monoclinic LaYRh2In4 (space group C2/m, No. 12) by r²SCAN => volume per atom 22 Å³/atom
C46H54Si2 (space group P-1) by vdW-DF-cx (remark: doubtful) => conduction-band effective mass 4.86 m0
rhombohedral NbCo3 (space group R-3m, No. 166) by MACE-MPA-0 (machine-learned potential) => volume per atom 12 Å³/atom
Co7Pd (space group Imm2) by MACE-MPA-0 (machine-learned potential) => K0 191 GPa
monoclinic MnIrO4 (space group C2/m, No. 12) by MACE-MPA-0 (machine-learned potential) (remark: doubtful: it includes the strain energy of another functional's geometry) => ΔE (vs. P21 phase) 11.90 meV/atom
triclinic Zr3GeP (space group P1, No. 1), Cm order with 38% unlike pairs by PET-OMAD-S (machine-learned potential) => volume per atom 20 Å³/atom
monoclinic Sn3Bi2Se3Te3 (space group C2/m, No. 12) by MACE-MPA-0 (machine-learned potential) => heat of formation -0.3 eV/atom
Hf3NbN (space group Pm-3m) by GGA-PBEsol => volume per atom 17 Å³/atom
monoclinic Ta4Pd3Au (space group Pm, No. 6), -0.5% biaxial strain in the (100) plane by r²SCAN => lattice parameter along the a axis 5.367 Å, lattice parameter b 4.578 Å, unit-cell edge length c 5.444 Å, density ρ 15.41 g/cm³, average distance from each atom to its closest neighbor 2.666 Å, shortest Au nearest-neighbour distance 2.711 Å
BeZnTe2 (space group Pna21) by MACE-MPA-0 (machine-learned potential) => heat of formation -0.4 eV/atom
In3B2Sb5 (space group I-4m2) by r²SCAN+D3(BJ) (remark: doubtful: it includes the strain energy of another functional's geometry) => heat of formation 0.2 eV/atom
monoclinic C2H5O3Re (space group P2_1/c, No. 14), at 6 GPa by rVV10 => conduction-band effective mass 2.57 m0
orthorhombic LaCoAlGa (space group Cmc2_1, No. 36) by PET-OMat-S (machine-learned potential) => heat of formation -0.5 eV/atom
tetragonal V4Mo3Ir (space group P4/mmm, No. 123) by GGA-PBEsol => electronic DOS in a window of about ±0.2 eV centered on the Fermi energy 0.880 states/eV per atom
monoclinic Al2TaC2 (space group C2/c, No. 15) by PET-OMAD-S (machine-learned potential) => volume per atom 12 Å³/atom
Al4InP2Sb3 (space group Imm2) by WC => harmonic mean of the directional hole effective masses 0.194 m0
orthorhombic TaTi3SiC2 (space group Cmcm, No. 63) by WC (remark: doubtful: it includes the strain energy of another functional's geometry) => heat of formation -0.9 eV/atom
rhombohedral Pb3Zn2Se2Te3 (space group R3m, No. 160) by PET-OMat-S (machine-learned potential) (remark: without LO-TO splitting) => highest Γ-point phonon frequency 153 cm^-1
Cd4S3Se (space group Pmn21) by PET-OMat-S (machine-learned potential) => volume per atom 27 Å³/atom
orthorhombic TiMn2B4 (space group Immm, No. 71) by PBEsol+DMFT => largest persistent d-electron local moment in the paramagnet 1.620 μB, maximum short-time (τ = 0) d-shell moment 2.423 μB
Ga4InAs2Sb3 (space group Imm2) by SCAN => calculated band-gap energy 0.0 eV
triclinic C6H10Cl4N4Pt (space group P-1, No. 2), at 3 GPa by M05 => calculated minimum direct energy gap 5.336 eV
hexagonal NaBeAs (space group P6_3/mmc, No. 194), +2% biaxial strain in the (10-10) plane by PET-OMAD-S (machine-learned potential) => volume per atom 19 Å³/atom [observed: unstrained NaBeAs (P63/mmc): volume = 18.85 Å³/atom (diffraction)]
rhombohedral Mg3CdZn3O7 (space group R3m, No. 160) by MACE-MPA-0 (machine-learned potential) (remark: without LO-TO splitting) => highest Γ-point phonon frequency 567 cm^-1
orthorhombic Mg3GaSn4 (space group Pmmm, No. 47) by SevenNet-l3i5 (machine-learned potential) (remark: without LO-TO splitting) => highest Γ-point phonon frequency 171 cm^-1
MgGaAlSe2STe (space group P1) by HSE => lattice parameter along the a axis 5.733 Å, lattice parameter b 5.956 Å, unit-cell edge length c 6.694 Å, density ρ 3.948 g/cm³, average distance from each atom to its closest neighbor 2.387 Å
orthorhombic IrGa2O6 (space group Pnnm, No. 58), -1% uniaxial strain along [100] by GGA-PBEsol => calculated band-gap energy 0.0 eV
trigonal Zn3Mn3Se2Te4 (space group P3m1, No. 156) by r²SCAN (remark: doubtful: it includes the strain energy of another functional's geometry) => heat of formation -0.6 eV/atom
monoclinic Mg2SnO3 (space group P2/m, No. 10) by r²SCAN => median optical excitation energy 2.568 eV
orthorhombic lanthanum tantalate, -3% uniaxial strain along [100] by GGA-PBEsol (remark: doubtful) => harmonic mean of the directional hole effective masses 2.284 m0
RhCo2Pt2Al5 (space group P4/mmm) by r²SCAN => heat of formation -0.8 eV/atom
orthorhombic Sn3CuO4 (space group Amm2, No. 38) by r²SCAN (remark: doubtful: it includes the strain energy of another functional's geometry) => heat of formation -1.1 eV/atom